DFT results

Formula  Symmetry  experiment  Method  Average volume per atom [Å³ per atom]
GeAs  Pbam  -  HSE  27
SO2  Imm2  SO2 (Aea2): volume = 18.45 Å³/atom (143 K, diffraction)  HSE06+D3  19
Tl2Te  R-3m  Tl2Te (C2/c): volume = 32.68 Å³/atom (293 K, diffraction)  HSE06+D3  35
hexagonal Sb2Te  P-3m1  -  r²SCAN  33
O3-CoNaO2  R-3m  -  r2SCAN+rVV10  9
V2BaSi4O12  C2/m  -  r2SCAN+U  12
MoAs2Te2  R3m  -  r2SCAN+rVV10  26
HfN2  Pa-3  -  r²SCAN  11
Cu2BN  P-3m1  -  r²SCAN  11
SnSc3B  Pm-3m  volume = 19.10 Å³/atom (diffraction)  r²SCAN  20
CrCs2Te2  Ibam  -  r²SCAN  44
GaTi2Ge3  C2  -  r²SCAN  16